PBE gives Re2B3 (#194) a ΔHf of -0.38 eV/atom. r2SCAN gives LaCdIn (P63/mmc) a bulk elastic modulus of 55 GPa. r2SCAN predicts that RbVF3 (Pm-3m) (bands: r2scan) has a frontier d-band width W of 1.07 eV, a largest hopping integral in the frontier d bands of 0.126 eV and a spread of the on-site energies of the frontier d orbitals of 0.00 eV. r2SCAN gives Ba3SrI4F4 (#99) a calculated density of 5.20 g/cc and an E_coh of 4.54 eV/atom. r²SCAN+D3 gives Eu2Bi2Te2S3 (#164) a net spin moment of 1.55 μB/atom. PBE gives Os9Cu (P-3m1) a net spin moment of 0.00 μB/atom. r2SCAN predicts that Fe3Pt (#139) has a volume of 13.0 Å^3/atom. As measured, Fe3Pt (Pm-3m) has a volume of 12.97 Å³/atom (diffraction). PBEsol+DMFT at 600 K, paramagnetic gives MnTcO3 (#148) (double counting: following, kelvin: 600) a paramagnetic bandgap Eg calculated with DMFT of 1.8 eV, a largest long-lived local moment along one axis in paramagnetic DMFT of 4.8 μB and a max. local √⟨m_z²⟩ (DMFT) of 4.82 μB. PBE gives Cs3VS4 (#36) a calculated density of 3.18 g/cc, an E_compound − E_competing phases of 32 meV per atom and an E_coh of 3.68 eV/atom. r²SCAN+rVV10 gives CsCl-type TlBr (Pm-3m) a volume of 30.7 Å^3/atom. Experimentally, TlBr (Pm-3m) has a volume of 31.52 Å³/atom (diffraction). r²SCAN+U gives RbPdCrF6 (Amm2) a maximum magnetic moment on an individual atom of 2.42 μB, a μ0M of 0.00 T and an energy of the lowest non-ferromagnetic order relative to the ferromagnetic state of -83 meV per magnetic atom. r²SCAN+rVV10 gives HgCdSe2 (#19) a volume of 27.9 Å^3/atom. r2SCAN predicts that Tl2Zn3Se4 (Ibam) has a mass of selenium liberated in step 1 relative to initial sample mass of 8.6 %. HSE06 gives Cs3RbTe4 (Pm) a computed band gap of 1.79 eV. r2SCAN predicts that Na3Cd2OsO6 (C2/m) has a net spin moment of 0.00 μB/atom. r²SCAN0 predicts that B2 RbBr has a ΔHf of -2.02 eV/atom. When RbBr (cubic, Fm-3m) is measured, the formation enthalpy is -394.6 kJ/mol (298 K).